crystal & space group & theory & average volume per atom [Å³ per atom] & expt. \\
\hline
rock-salt BaTe & Fm$\bar{3}$m, No. 225 & DFT (PBE) & 44 & volume 42.62 Å³/atom (diffraction) \\